Calculated properties

* LaGa2 [P6/mmm]: PBE+rVV10L volume 23.8 Å³/atom; vs experimental value: volume 23.71 Å³/atom (diffraction)
* C3HfTa2 [I4/mmm]: LDA volume 11.2 Å³/atom
* zinc-blende indium monophosphide [F-43m]: PBEsol+SOC volume 25.4 Å³/atom; vs experimental value: volume 25.41 Å³/atom (diffraction)
* tetragonal rutile tin(IV) oxide: PBEsol volume 12.2 Å³/atom; vs experimental value: volume 11.91 Å³/atom (diffraction)
* HfMoTi2N4 [P4mm]: SevenNet-0 (machine-learned potential) volume 10.3 Å³/atom
* ordered In0.5Ga0.5N [P3m1], -3% (0001) biaxial strain: LDA volume 12.7 Å³/atom
* hexagonal-diamond germanium [P63/mmc]: PBE volume 23.9 Å³/atom; vs experimental value: Ge (Fd-3m): volume 22.63 Å³/atom (diffraction)
* fluorite-type mercury difluoride, -1.6% [111] uniaxial strain: r2SCAN volume 14.3 Å³/atom; vs experimental value: unstrained HgF2 (Fm-3m): volume 14.17 Å³/atom (diffraction)
* HNPb2 [R-3m]: PET-OMAD-S (machine-learned potential) volume 17.2 Å³/atom
* strontium iron arsenide [Fmmm]: LDA volume 16.9 Å³/atom; vs experimental value: volume 18.92 Å³/atom (diffraction)
* cubic diamond (carbon), under 16 GPa: PBE volume 5.5 Å³/atom; vs experimental value: C (Fd-3m) at ambient pressure: volume 5.67 Å³/atom (323 K, diffraction)
* Al2NP [R3m]: r2SCAN volume 15.0 Å³/atom
* AlTaC2 [R-3m]: r2SCAN volume 10.4 Å³/atom
* B3 aluminium antimonide: PBEsol volume 29.2 Å³/atom; vs experimental value: volume 28.86 Å³/atom (diffraction)
* stishovite (SiO2) [P42/mnm], -2.4% uniaxial strain along [110]: PBEsol volume 7.7 Å³/atom; vs experimental value: unstrained SiO2 (P42/mnm): volume 7.77 Å³/atom (diffraction)
* rock-salt lead monoselenide: PET-OMat-S (machine-learned potential) volume 30.0 Å³/atom; vs experimental value: volume 28.45 Å³/atom (120 K, diffraction)
* beta-cobalt monoaluminide, under 12 GPa: LDA volume 10.3 Å³/atom
* zinc-blende GeC [F-43m]: r2SCAN volume 12.1 Å³/atom
* zinc telluride [R3m]: PBEsol volume 27.9 Å³/atom; vs experimental value: ZnTe (F-43m): volume 28.08 Å³/atom (diffraction)
* zinc monoxide [F-43m], -2.4% [110] uniaxial strain: PET-MAD-S 1.6 (machine-learned potential) volume 11.7 Å³/atom; vs experimental value: unstrained ZnO (P63mc): volume 11.90 Å³/atom (293 K, diffraction)
* LiMgN [F-43m]: LDA volume 9.9 Å³/atom
* ordered Cd0.5Hg0.5S [P3m1], under 6 GPa: Stillinger-Weber (force field) volume 23.0 Å³/atom
* 3C-SiC [F-43m], +2% biaxial strain in the (110) plane: SevenNet-l3i5 (machine-learned potential) volume 10.8 Å³/atom; vs experimental value: unstrained SiC (F-43m): volume 10.35 Å³/atom (diffraction)
* zinc-blende GaAs [F-43m]: PBE volume 24.0 Å³/atom; vs experimental value: volume 22.59 Å³/atom (diffraction)
* KO3Br [R3m]: PBE volume 18.9 Å³/atom; vs experimental value: volume 16.95 Å³/atom (diffraction)
* 2H-LiNbS2, under 12 GPa: LDA volume 13.5 Å³/atom; vs experimental value: LiNbS2 (P63/mmc) at ambient pressure: volume 15.49 Å³/atom (diffraction)
* body-centered cubic elemental sodium, under 6 GPa: LDA volume 23.5 Å³/atom; vs experimental value: Na (Im-3m) at ambient pressure: volume 39.49 Å³/atom (293 K, diffraction)
* TiSiC2 [P3m1], +2.25% uniaxial strain along [11-20]: PBEsol volume 11.5 Å³/atom
* B19 AuCd [Pmma]: PBEsol volume 18.2 Å³/atom; vs experimental value: volume 18.27 Å³/atom (diffraction)
* AuZn2 [Fm-3m]: PBE volume 19.0 Å³/atom
* AuIn2 [Fm-3m]: PET-OMat-S (machine-learned potential) volume 24.5 Å³/atom; vs experimental value: volume 22.91 Å³/atom (diffraction)
* γ-TiAl [P4/mmm]: PBEsol volume 15.8 Å³/atom